{"compound": "Ni3Ag3Sn2", "space_group": "Pmm2, no. 25", "method": "MACE-MPA-0 (machine-learned potential)", "minimum optical phonon frequency ω_min at the Γ point (imaginary modes negative) [cm-1]": 50.20}
{"compound": "NiCr3C4", "space_group": "Pmmm, no. 47", "method": "PET-OMat-S (machine-learned potential)", "minimum optical phonon frequency ω_min at the Γ point (imaginary modes negative) [cm-1]": 67.41}
{"compound": "ordered BaZr0.5Ti0.5O3", "space_group": "Amm2, no. 38", "method": "PBE", "minimum optical phonon frequency ω_min at the Γ point (imaginary modes negative) [cm-1]": 81.79, "direction-averaged optical dielectric constant": 5.078, "orientationally averaged refractive index in the long-wavelength limit": 2.253}
{"compound": "InBNP", "space_group": "P3m1, no. 156", "method": "PBEsol", "minimum optical phonon frequency ω_min at the Γ point (imaginary modes negative) [cm-1]": 128.0}
{"compound": "BaCaSn2O6", "space_group": "P4/mmm", "method": "LDA", "minimum optical phonon frequency ω_min at the Γ point (imaginary modes negative) [cm-1]": -135.3}
{"compound": "NaCuH2S2", "space_group": "Pccm, no. 49", "method": "PET-OMat-S (machine-learned potential)", "minimum optical phonon frequency ω_min at the Γ point (imaginary modes negative) [cm-1]": -70.49}
{"compound": "AuAgO8Cl2", "space_group": "R3m, no. 160", "method": "MACE-MPA-0+D3(BJ) (machine-learned potential)", "minimum optical phonon frequency ω_min at the Γ point (imaginary modes negative) [cm-1]": -78.82}
{"compound": "CdZnSnO4", "space_group": "Imma, no. 74", "method": "SevenNet-0 (machine-learned potential)", "minimum optical phonon frequency ω_min at the Γ point (imaginary modes negative) [cm-1]": 49.07}
{"compound": "HfWO5", "space_group": "Pmn21", "method": "PBEsol", "minimum optical phonon frequency ω_min at the Γ point (imaginary modes negative) [cm-1]": -44.27}
{"compound": "ordered Mg0.25Cd0.25Zn0.5Se", "space_group": "Cm, no. 8", "method": "MACE-MPA-0 (machine-learned potential)", "minimum optical phonon frequency ω_min at the Γ point (imaginary modes negative) [cm-1]": 38.85}
{"compound": "2H delafossite silver indium oxide", "method": "PBEsol", "minimum optical phonon frequency ω_min at the Γ point (imaginary modes negative) [cm-1]": 28.89}
{"compound": "wolframite-type scandium tantalate", "system": "-4.5% biaxial strain in the (001) plane", "method": "r²SCAN", "minimum optical phonon frequency ω_min at the Γ point (imaginary modes negative) [cm-1]": 117.0}
{"compound": "CsCdCl3", "space_group": "R3m", "system": "on the lattice of CsGeCl3", "method": "PBEsol", "minimum optical phonon frequency ω_min at the Γ point (imaginary modes negative) [cm-1]": 43.68, "direction-averaged optical dielectric constant": 3.538, "orientationally averaged refractive index in the long-wavelength limit": 1.881, "birefringence Δn (ne − no)": 0.000, "measured": "unstrained CsCdCl3 (P63/mmc): refractive index 1.75 (at 589 nm, along c, grain immersion in white light)"}
{"compound": "CoCu", "space_group": "Pmmn, no. 59", "method": "PET-OMat-S (machine-learned potential)", "minimum optical phonon frequency ω_min at the Γ point (imaginary modes negative) [cm-1]": 131.0}
{"compound": "InAl2NSb2", "space_group": "I-4m2", "method": "LDA", "minimum optical phonon frequency ω_min at the Γ point (imaginary modes negative) [cm-1]": 29.39}
{"compound": "TiTaRu2", "space_group": "P4/mmm", "method": "PBEsol", "minimum optical phonon frequency ω_min at the Γ point (imaginary modes negative) [cm-1]": 129.0}
{"compound": "CdHgS2", "space_group": "P-4m2", "method": "r²SCAN", "minimum optical phonon frequency ω_min at the Γ point (imaginary modes negative) [cm-1]": 28.91}
{"compound": "Ba4Cu2O3S3", "space_group": "Cm, no. 8", "method": "MACE-MPA-0 (machine-learned potential)", "minimum optical phonon frequency ω_min at the Γ point (imaginary modes negative) [cm-1]": 29.22}
{"compound": "GeBiSbS4", "space_group": "R3m, no. 160", "method": "LDA", "minimum optical phonon frequency ω_min at the Γ point (imaginary modes negative) [cm-1]": 48.19}
{"compound": "niobium diselenide", "system": "freestanding sheet, +2.4% biaxial strain in its plane", "method": "SevenNet-0 (machine-learned potential)", "minimum optical phonon frequency ω_min at the Γ point (imaginary modes negative) [cm-1]": 99.29}
{"compound": "Ti2GeO6", "space_group": "C222, no. 21", "system": "on the lattice of Ti2SnO6", "method": "PBE", "minimum optical phonon frequency ω_min at the Γ point (imaginary modes negative) [cm-1]": 116.0, "direction-averaged optical dielectric constant": 3.321}
{"compound": "ordered ZnS0.5Se0.5", "space_group": "P-4m2, no. 115", "method": "PBE", "minimum optical phonon frequency ω_min at the Γ point (imaginary modes negative) [cm-1]": 79.25, "direction-averaged optical dielectric constant": 6.612, "orientationally averaged refractive index in the long-wavelength limit": 2.571}
{"compound": "rock-salt ZrN", "space_group": "Fm-3m", "system": "+2% biaxial strain in the (001) plane", "method": "LDA", "minimum optical phonon frequency ω_min at the Γ point (imaginary modes negative) [cm-1]": 462.2}
{"compound": "MgS2", "space_group": "R-3m, no. 166", "method": "PBEsol", "minimum optical phonon frequency ω_min at the Γ point (imaginary modes negative) [cm-1]": 161.3}
{"compound": "TiIn", "space_group": "P4/mmm, no. 123", "system": "on the lattice of TiAl", "method": "PBE", "minimum optical phonon frequency ω_min at the Γ point (imaginary modes negative) [cm-1]": 213.1}
{"compound": "InAl2", "space_group": "Cmcm, no. 63", "method": "PET-MAD-S 1.6 (machine-learned potential)", "minimum optical phonon frequency ω_min at the Γ point (imaginary modes negative) [cm-1]": 42.55}
{"compound": "In5AlP4As2", "space_group": "Cm, no. 8", "method": "MACE-MPA-0 (machine-learned potential)", "minimum optical phonon frequency ω_min at the Γ point (imaginary modes negative) [cm-1]": 55.94}
{"compound": "AgCuIn", "space_group": "R3m, no. 160", "method": "PET-OMAD-S (machine-learned potential)", "minimum optical phonon frequency ω_min at the Γ point (imaginary modes negative) [cm-1]": 79.09}
{"compound": "hexagonal chromium disilicide", "system": "+2.4% uniaxial strain along [0001]", "method": "PBE", "minimum optical phonon frequency ω_min at the Γ point (imaginary modes negative) [cm-1]": 201.4}
{"compound": "FeCo3Ni", "space_group": "R3m, no. 160", "method": "MEAM (force field)", "minimum optical phonon frequency ω_min at the Γ point (imaginary modes negative) [cm-1]": 84.25}
{"compound": "Cs2HgF4", "space_group": "I4/mmm, no. 139", "method": "LDA", "minimum optical phonon frequency ω_min at the Γ point (imaginary modes negative) [cm-1]": 44.90, "direction-averaged optical dielectric constant": 2.896}
{"compound": "ordered PbS0.5Se0.5", "space_group": "P-3m1, no. 164", "method": "SevenNet-l3i5 (machine-learned potential)", "minimum optical phonon frequency ω_min at the Γ point (imaginary modes negative) [cm-1]": 27.51}